Compound & Symmetry & Case & Theory & Remark & Result & experiment \\
\hline
AgHfF6 & C2/m & (20-1) facet & r2SCAN+rVV10 & a learned potential puts a cut that couldn't be used 0.08 J/m² lower & semilocal electron affinity 7.54 eV; semilocal ionisation energy 8.43 eV & - \\
KW3Te3 & R-3 & (3-1-21) facet & r2SCAN+rVV10 & - & work function 4.5 eV & - \\
La4V3O12(PO4) & P1 & - & DFT-r2SCAN & - & formation energy -3.3 eV/atom & - \\
RbBa7Sc4Nb4O24 & P-43m & (210) surface & DFT-PBEsol & - & surface energy 1.2 J/m2 & - \\
LaNiAsO & P4/nmm & - & DFT-r2SCAN & - & density 6.87 g/cm³; energy above competing phases -70 meV/atom; cohesive energy 5.62 eV/atom; states at Fermi level 0.37 per eV per atom & - \\
Y2AlThN4H & I4/mcm & - & DFT-r2SCAN & - & formation energy -1.6 eV/atom & - \\
MgTe & P42/mnm & - & DFT-r2SCAN & - & volume 35 Å³/atom & MgTe (P63mc): volume 32.42 Å³/atom (diffraction) \\
Sc4InGa & P-6m2 & (10-11) facet & DFT-r2SCAN & - & surface energy 1.4 J/m2 & - \\
PtGaAl & R-3m & - & RPA on RPBE's orbitals, for r2SCAN's lowest face & - & surface energy by the RPA 1.19 J/m² & - \\
LaBiMg17O20 & P21/m & - & r2SCAN+U & - & net magnetic moment 0.0 μB/atom & - \\
MgZn2BeS4 & Pc & - & DFT-r2SCAN & - & density-of-states mass of the electrons 0.28 mₑ; density-of-states mass of the holes 1.38 mₑ; electrons' least distance to the next band, among the states near their edge 0.50 eV; electron mass in the lightest direction 0.25 mₑ; electron mass in the heaviest direction 0.33 mₑ; distance from the electrons' edge to the other spin's 0.00 eV & - \\
Tl2Si4O9 & P63/m & (11-23) facet & DFT-r2SCAN & - & surface energy 1.2 J/m2 & - \\
YHf3N2 & P63/mmc & - & DFT (LDA) & - & volume 16 Å³/atom & - \\
PbLa2ZrO7 & Imma & (100) facet & DFT-r2SCAN & - & surface energy 1.1 J/m2 & - \\
Pd8Be7Al & Pm-3m & no spin & DFT-r2SCAN & - & volume 12 Å³/atom & - \\
NaLiTlMgSbSe4 & P63mc & - & DFT-r2SCAN & - & density 5.05 g/cm³; energy above competing phases 33 meV/atom; cohesive energy 3.07 eV/atom & - \\
Ta2NbRe2 & I4/mmm & (001) facet & DFT-r2SCAN & - & surface energy 3.6 J/m2 & - \\
Cu2HgTeI2 & Cmc21 & - & r2SCAN+rVV10, harmonic & - & lowest optical phonon at Γ (negative if imaginary) by r2SCAN 20 cm⁻¹; highest phonon at Γ without the LO shift by r2SCAN 197 cm⁻¹; lowest phonon among the waves that double the cell (negative if imaginary) by r2SCAN 18 cm⁻¹; most imaginary phonon (negative, or 0 if there is none) by r2SCAN 0 cm⁻¹; top of the phonon spectrum by r2SCAN 197 cm⁻¹; mean phonon frequency by r2SCAN 97 cm⁻¹ & - \\
Sc2RuAl3 & P63/mmc & (11-20) surface & DFT-r2SCAN & - & work function 3.9 eV & - \\
MnRh2Al4 & R-3m & - & DFT-r2SCAN & - & shear modulus 80 GPa; Young's modulus 203 GPa & - \\
V2WO8 & P-3m1 & - & r2SCAN+U & - & shear modulus 26 GPa; Young's modulus 66 GPa & - \\
1T-FeTe2 & P-3m1 & - & r2SCAN+rVV10 & - & volume 25 Å³/atom & FeTe2 (Pnnm): volume 21.44 Å³/atom (diffraction) \\
Zn9Ge8Ta2O30 & R3 & - & DFT-r2SCAN & - & volume 10 Å³/atom & - \\
PtMo2O8 & P2/c & - & DFT-HSE06 & - & volume 13 Å³/atom & - \\
Mg3Zn8AlTe12 & P1 & (010) facet & DFT-r2SCAN & may be polar & surface energy 0.4 J/m2 & - \\
NbTcTe & F-43m & - & DFT-r2SCAN & - & volume 20 Å³/atom & - \\
MgNb4O10 & P1 & - & DFT-HSE06 & - & calculated least direct gap 1.32 eV; calculated band gap with spin-orbit coupling 1.25 eV & - \\
smithsonite (ZnCO3) & - & - & DFT-HSE06 & - & calculated least direct gap 6.84 eV & - \\
CsZr14S12 & Cmmm & He at an interstitial site & DFT-r2SCAN & - & binding energy of one added He atom -0.03 eV; volume that one added He atom takes up 0.9 Å³; change of the cell's net moment with one He atom added 0.00 μB & - \\
NaPt3In5Ga & P-3m1 & (0001) surface & r2SCAN+rVV10 & - & surface energy 0.2 J/m2 & - \\
Mn4SiSe8 & F-43m & (100) facet & DFT-r2SCAN & - & work function 5.1 eV & - \\
Ag2Ga2SeS3 & C2 & - & DFT-HSE06 & - & calculated least direct gap 2.03 eV; calculated band gap with spin-orbit coupling 2.01 eV & - \\